crystal  symmetry  case  method  remark  result  experiment
scheelite-type CaMoO4  I41/a  -  r2SCAN  -  formation energy of the most stable exchange antisite pair 5.68 eV  -
triclinic Ir7MoN16  P1, No. 1  -  r2SCAN  -  formation energy from the elements 0.30 eV atom⁻¹  -
orthorhombic Rb16Hg7NiF32  Pmmm, No. 47  -  r2SCAN0  the magnetic order is undecided  maximum local magnetic moment 1.78 Bohr magnetons; spontaneous magnetization 0.02 T  -
orthorhombic CaNb2O4 (010)  Pbcm, No. 57  -  G₀W₀@r2SCAN, with the vacuum from r2SCAN  -  one-shot GW electron affinity at the most stable facet 0.42 eV; G₀W₀ ionization energy (IE) of the lowest-energy facet 2.51 eV  -
half-Heusler LiInSn  F-43m  -  r2SCAN  -  cell volume per atom 25.3 Å³/atom  volume = 24.80 Å³/atom (diffraction)
γ-LiFeO2 (110)  -  sites: 1  RPA, on RPBE's structures  relaxed again to a c axis 6% longer than its try's  E_ads^RPA(H2O) -1.22 eV  -
tetragonal YZr2Sn  P4/mmm, No. 123  -  r2SCAN  -  K_0 78 GPa  -
monoclinic Cu2TeSe3  Cc, No. 9  -  HSE06+D3  -  computed VBM–CBM gap 1.18 eV  -
orthorhombic CaNbO3 (012)  Pnma, No. 62  -  r2SCAN  perhaps lowered by a distortion  specific surface energy 1.29 J/m2  -
triclinic Zr3SnO8  P1, No. 1  no spin  r2SCAN  -  ρ 6.07 g/cm³; cohesive energy of the solid 6.83 eV atom⁻¹  -
tetragonal AgGa2  P4/mmm, No. 123  -  r2SCAN+rVV10  -  K_0 79 GPa  -
orthorhombic Ga3PSe3  Pmn21, No. 31  -  HSE06  -  computed VBM–CBM gap 1.65 eV  -
tetragonal In2AlAs3 (116)  I-4m2, No. 119  -  r2SCAN+rVV10  -  specific surface energy 0.77 J/m2  -
tetragonal Ni5Si (112)  P4/mmm, No. 123  -  r2SCAN  -  specific surface energy 2.20 J/m2  -
hexagonal Sc6ReSb2  P-62m, No. 189  -  r2SCAN+rVV10  -  shear modulus of elasticity 51 GPa; modulus of elasticity 126 GPa  -
BaAl4  I4/mmm  (100) surface  PBEsol  -  electron work function 3.48 eV  -
trigonal BiTiRuO6 (10-11)  P312, No. 149  -  r2SCAN  -  specific surface energy 0.78 J/m2  -
orthorhombic MgW2O6 (011)  Pmn21, No. 31  -  r2SCAN+U+rVV10  -  specific surface energy 1.25 J/m2  -
ScAlO3 perovskite  Pnma  (100) surface  r2SCAN  -  VBM depth below vacuum (semi-local functional) 7.06 eV; semi-local DFT electron affinity (EA) 1.87 eV  -
orthorhombic MgAg5Hg2  Pbam, No. 55  -  r2SCAN  -  K_0 87 GPa  -
monoclinic NbWO5 (10-2)  C2/c, No. 15  -  r2SCAN  -  specific surface energy 0.74 J/m2  -
monoclinic Mg16InGa7P8N32 (100)  Cm, No. 8  -  r2SCAN  -  specific surface energy 1.56 J/m2  -
tetragonal Ba2AgScO4  P4/mmm, No. 123  gap: HSE06  the Bethe-Salpeter equation (on r2SCAN's bands, from HSE06's gap)  -  E_opt (lowest bright exciton, band gap from HSE06) 2.79 eV  -
monoclinic Bi2Ge2O7  C2/m, No. 12  -  r2SCAN  -  ε_STH − ε_VBM 1.06 eV; self-trapping energy E_ST of a hole 0.25 eV  -
Ti3RhN  Cmcm  (130) surface  r2SCAN  -  electron work function 4.16 eV  -
rocksalt ScS  Fm-3m, No. 225  -  r2SCAN  -  K_0 107 GPa  -
La7MnTa8O8N16  P1  (001) surface  r2SCAN  -  specific surface energy 1.50 J/m2  -
T′-La2PdO4  I4/mmm, No. 139  -  r2SCAN  -  K_0 139 GPa  -
Magnéli phase Ti6O11  P-1  -  r2SCAN  the magnetic order is undecided  magnetic moment 0.06 Bohr magnetons per atom  -
orthorhombic Al16Ti7TaO40  Fmm2, No. 42  -  r2SCAN  -  K_0 200 GPa  -
rhombohedral CaNiPd3O8  R-3m, No. 166  neutral oxygen monovacancy, O-rich  r2SCAN  -  energy of formation 1.85 eV  -
MgSO4  Cmcm  -  a hybrid's calculation of manganese's light (HSE06 ΔSCF on r2SCAN+U's structure, scaled to measurement)  -  Mn²⁺ emission energy 1.987 eV  -